Formula; Symmetry; System; Theory; Remark; Result; measured
ZnAl2Mo3V6; Immm; -; r²SCAN; -; "density of states within about 0.4 eV of the Fermi level 0.981 states/eV per atom; shear modulus (Hill average) 46.04 GPa; Young's modulus (Hill average) 128.0 GPa; highest zone-centre vibration of the computed cell 372.9 cm⁻¹; energy of mixing from V2MoAl and V2MoZn in the Fm-3m structure -1.228 meV/atom; Poisson's ratio (Hill average) 0.390"; -
NiAg2Sr2O2Se2; I4/mmm; -; AM05; -; "density of states within about 0.2 eV of the Fermi level 0.518 states/eV per atom; spin polarisation near the Fermi level -53.05 %; largest spin moment on one atom 0.326 μB"; -
ordered Ba0.8Sr0.2Te; R-3m; +3.6% axial strain in the [0001] direction; SevenNet-0 (machine-learned potential); without LO-TO splitting; top optical phonon 120 cm⁻¹; -
orthorhombic In2Ba2O5; -; -; r²SCAN; -; calculated smallest direct gap 1.405 eV; optical gap = 2.94 eV (at an unstated temperature, by diffuse reflectance spectroscopy, on a polycrystal)
ordered CaAs0.25P2.75; P1; -; PBEsol; doubtful; "mean electronic relative permittivity 12.36; long-wavelength refractive index (mean over directions) 3.516"; -
In2ZnSiN4; I-42m; -; r2SCAN+D3(BJ); -; volume 12.6 Å³ per atom; -
Al2CoFe; Fm-3m; -; HSE12; -; calculated band gap 0.00 eV; -
Ag3LiNa2C6; R32; +2.25% axial strain in the [11-20] direction; PET-MAD-S 1.6 (machine-learned potential); -; volume 20.0 Å³ per atom; -
Hf4CN; I-4m2; -; PET-OMAD-S (machine-learned potential); -; "shear modulus (Hill average) 88.46 GPa; Young's modulus (Hill average) 224.7 GPa; elastic constant C11 335.6 GPa; elastic constant C12 96.97 GPa; elastic constant C13 90.04 GPa; elastic constant C33 254.2 GPa"; -
InCsTe2; C2; -; r²SCAN; -; calculated smallest direct gap 2.152 eV; -
CoFeMnSi; F-43m; -; vdW-DF-cx; -; volume 10.7 Å³ per atom; -
PtSnO4; I41md; -; r²SCAN; -; volume 11.5 Å³ per atom; -
Ge6SiO8; F-43m; -; WC; -; volume 15.8 Å³ per atom; -
gamma-Nb4N3; I4/mmm; -; LDA; -; calculated band gap 0.00 eV; NbN0.75 (alloy): band gap = 0 eV (metallic, no gap)
HfPt5Al; P4/mmm; -; r²SCAN; -; energy of formation -1.03 eV per atom; -
MgRa2SeO6; Fm-3m; -; r²SCAN; -; volume 13.4 Å³ per atom; -
A15 RhNb3; -; +1% axial strain in the [110] direction; optPBE-vdW; -; volume 17.3 Å³ per atom; unstrained RhNb3 (Pm-3n): volume = 16.73 Å³/atom (diffraction)
MnSiO3; R-3; -; OFR2; -; net moment 0.00 μB per atom; -
CoRuSrAs2; I-4m2; -; PBEsol; -; energy of formation -0.65 eV per atom; -
Au4In7Sb; P-43m; -; HSE06; -; energy of formation -0.24 eV per atom; -
Mg3AlGaO6; R3m; -; PBEsol; doubtful; hole mass (harmonic mean over directions) 4.307 m_e; -
Ba2InO3Br; P4/nmm; -; r2SCAN+D3(BJ); -; "lowest optical phonon at the zone centre (negative if imaginary) 39.43 cm⁻¹; mean electronic relative permittivity 4.003; long-wavelength refractive index (mean over directions) 2.001"; -
ZrTi2Sr3O9; P-3m1; -2.4% isotropic strain within the (0001) plane; HSE03; -; calculated band gap 3.43 eV; -
AlZnNi3Ca; P2/m; -0.5% axial strain in the [100] direction; PET-OMat-S (machine-learned potential); -; lowest optical phonon at the zone centre (negative if imaginary) 118.2 cm⁻¹; -